GeN₂Sn(010) slab (Ima2, orthorhombic), d_slab = 11.7 Å by PBEsol (remark: doubtful: it includes the strain energy of another functional's geometry) -> E_surf 1.2 J m⁻²
cubic O₃Re, Va_O⁰ defect, rhenium-rich, 32 atoms/cell by PBEsol -> E_form 2.2 eV
Hf₂S₃Se₅Sn₂ (Cm, monoclinic), freestanding sheet, 2-layer-thick film by r2SCAN+rVV10 (remark: doubtful) -> conduction band minimum below the vacuum level 5.2 eV
FHfN(100) slab (Pmn2₁, orthorhombic), d_slab = 6.6 Å by HSEsol -> theoretical bandgap energy 3.2 eV
CsCl-type FeRh(110) slab, d_slab = 12.6 Å by WC (remark: doubtful: it includes the strain energy of another functional's geometry) -> E_surf 2.2 J m⁻²
AgCd (Pm-3m) by r2SCAN+D3(BJ) -> DOS near E_F (about ±0.2 eV) 0.241 states/eV per atom, ⟨v_F⟩ 16.12 10⁵ m/s
monoclinic O₂Tc by revPBE -> mean atomic volume 11 A^3/atom
CuAu-type NiPt(101) slab, d_slab = 4.3 Å by r²SCAN (remark: doubtful: it includes the strain energy of another functional's geometry) -> E_surf 1.9 J m⁻²
Pd(111) slab (Fm3̄m, cubic), d_slab = 4.5 Å by LDA (VWN) -> DOS near E_F (about ±0.2 eV) 2.344 states/eV per atom
C₂Cs₂Pd (P3̄m1, trigonal) by PET-MAD-S 1.6 (machine-learned potential) -> mean atomic volume 29 A^3/atom; vs lab value: volume 29.02 Å³/atom (diffraction)
Al₅AsIn₂Sb₆ (P1, triclinic), In_Sb⁰ defect (site 5 of 6), supercell of 28 atoms by r²SCAN -> theoretical maximum gap around the Fermi energy 0.457 eV, theoretical energy gap between occupied and unoccupied states 0.000 eV
CdO₄Sn₃ (Amm2, orthorhombic), freestanding sheet, 1-layer-thick film by LDA -> cleavage energy 0.6 J m⁻²
Mo₂S₃Se₃W (Cm, monoclinic) by SevenNet-l3i5+D3(BJ) (machine-learned potential) -> minimum optical phonon frequency ω_min at the Γ point (imaginary modes negative) 80.79 cm-1
alpha-GeSe, freestanding sheet, 4-layer-thick film by RPBE -> conduction band minimum below the vacuum level 3.5 eV; vs lab value: GeSe (Pnma): electron affinity 4.27 eV (ionisation energy less the band gap)
pyrite-type CdS₂ by CHGNet 0.3.0+D3(BJ) (machine-learned potential) -> mean atomic volume 21 A^3/atom
MoSeTe₃W (C2/m, monoclinic), freestanding sheet, 1-layer-thick film by rev-vdW-DF2 -> enthalpy of formation -0.2 eV/atom
GeNiPd(100) slab (P4/nmm, tetragonal), d_slab = 3.6 Å by PBE -> average distance from each atom to its closest neighbor 2.446 Å, geometric slab thickness excluding atomic radii 2.034 Å, shortest nearest-neighbor distance 2.405 Å
2H-MoTe2 (P63/mmc), sheet, 2 layers by rev-vdW-DF2 -> electron effective mass 0.54 m_e
GeRu₂Si(010) slab (Pmn2₁, orthorhombic), d_slab = 11.7 Å by PBEsol -> work function 4.8 eV
Al₈CuMo₂Ni (P4/mmm, tetragonal), Cd_Al defect, 1 in every 16 substituted by PBEsol -> DOS near E_F (about ±0.4 eV) 0.228 states/eV per atom
Ti3Nb2N5 (Immm), (001) surface, 7.6 Å film by PBE -> DOS near E_F (about ±0.2 eV) 0.486 states/eV per atom
zinc-blende CSn(110) slab, H-terminated 10.8 Å slab by LDA -> valence band maximum below the vacuum level 4.6 eV
dhcp Co (P63/mmc), (0001) surface, 13.9 Å film by r²SCAN -> work function 5.0 eV; vs lab value: Co (hcp, P63/mmc): work function 5.1 eV ((0001) face, 300 K, photoemission)
wurtzite CdTe(101̄0) slab, d_slab = 4.0 Å by revPBE -> valence band maximum below the vacuum level 5.4 eV; vs lab value: CdTe (F-43m): ionisation energy 5.8 eV